Calculated properties

Ti2RuIr2SiO12 [#65] was studied in r²SCAN+U, where its formation energy equals -2.12 eV per atom.
Al2Sn2O5 (aluminum tin oxide) [#4] was studied in r²SCAN+rVV10, where its formation energy equals -2.48 eV per atom.
Within r²SCAN+U, LiNi2Ga3O7 (lithium nickel gallium oxide) [#12] is found to have a formation energy of -1.31 eV per atom.
Within r²SCAN+rVV10, ordered Ba0.4Ca0.6O [#12] is found to have a formation energy of -3.07 eV per atom.
Within r²SCAN, Y2ZnRuO6 (yttrium zinc ruthenium oxide) [#19] is found to have a formation energy of -2.60 eV per atom.
the La-Ni-Al compound LaNi2Al5 [#71] was studied in r²SCAN, where its formation energy equals -0.64 eV per atom.
BeGa2SiN4 [I-4] was studied in r²SCAN, where its formation energy equals -1.00 eV per atom.
Within r²SCAN, Cr6Co3NiSi2C2 [#166] is found to have a formation energy of -0.18 eV per atom.
Within r²SCAN+rVV10, Ag2Ge2RuS5 [#4] is found to have a formation energy of -0.31 eV per atom.
Within r²SCAN+rVV10, RePdP2 (rhenium palladium phosphide) [#164] is found to have a formation energy of -0.15 eV per atom.
HfO(C2O4) [R-3m] was studied in r²SCAN+rVV10, where its formation energy equals -2.06 eV per atom.
Within r²SCAN+U, ZnSn2VO6 [R3] is found to have a formation energy of -1.90 eV per atom.
Within r²SCAN, the Ti-Nb-Al compound Ti2NbAl2 [#12] is found to have a formation energy of -0.36 eV per atom.
Within r²SCAN, LaCu2InO5 [Pna21] is found to have a formation energy of -1.83 eV per atom.
Ni2FeSe3 (nickel iron selenide) [#59] was studied in r²SCAN+rVV10, where its formation energy equals -0.30 eV per atom.
Within r²SCAN, Ca3Y7Co9RuC10 [#3] is found to have a formation energy of -0.23 eV per atom.
Bi3ScIr4O14 (bismuth scandium iridium oxide) [#166] was studied in r²SCAN, where its formation energy equals -1.39 eV per atom.
Within r²SCAN+U, LiNiO2 (lithium nickel oxide) [#88] is found to have a formation energy of -1.51 eV per atom. When LiNiO2 (R-3m) is measured, the formation enthalpy is -593.2 kJ/mol (powder, 298 K, high-temperature oxide melt drop solution calorimetry).
SmPtGeBr7 [#36] was studied in r²SCAN+rVV10, where its formation energy equals -1.15 eV per atom.
Y2CoSe2F4 [#164] was studied in r²SCAN+rVV10, where its formation energy equals -3.09 eV per atom.
CuCoSc2O5 [P3m1] was studied in r²SCAN+U, where its formation energy equals -2.55 eV per atom.
As2TeS2 [#8] was studied in optB86b-vdW, where its formation energy equals -0.04 eV per atom.
Within r²SCAN, CaY2Ag2O5 (calcium yttrium silver oxide) [#12] is found to have a formation energy of -2.62 eV per atom.
wurtzite BP was studied in r²SCAN, where its formation energy equals -0.47 eV per atom. Measurements on BP (cubic, F-43m) find a formation enthalpy of -27.6 kcal/mol, or -0.598 eV/atom (298 K).
Zn3Si7P6 [#217] was studied in LAK, where its formation energy equals -0.32 eV per atom.
Within r²SCAN, Cu2ZnO2 (copper zinc oxide) [#1] is found to have a formation energy of -0.82 eV per atom.
alpha-SnO [#129] was studied in r²SCAN+rVV10, where its formation energy equals -1.43 eV per atom. Measurements on it find a formation enthalpy of -280.7 kJ/mol (298 K).
MgCdAs8 [P-1] was studied in r²SCAN+rVV10, where its formation energy equals -0.18 eV per atom.
Within HSE, LiCdZnInTe4 [I-4] is found to have a formation energy of -0.69 eV per atom.
Within r²SCAN+rVV10, Ba8W8C15 (barium tungsten carbide) [#1] is found to have a formation energy of 0.02 eV per atom.
Ir2PdGe (iridium palladium germanide) [#140] was studied in r²SCAN, where its formation energy equals -0.16 eV per atom.
Within r²SCAN+rVV10, CdTeO3 [#62] is found to have a formation energy of -1.28 eV per atom. When CdTeO3 (amorphous) is measured, the formation enthalpy is -618 kJ/mol.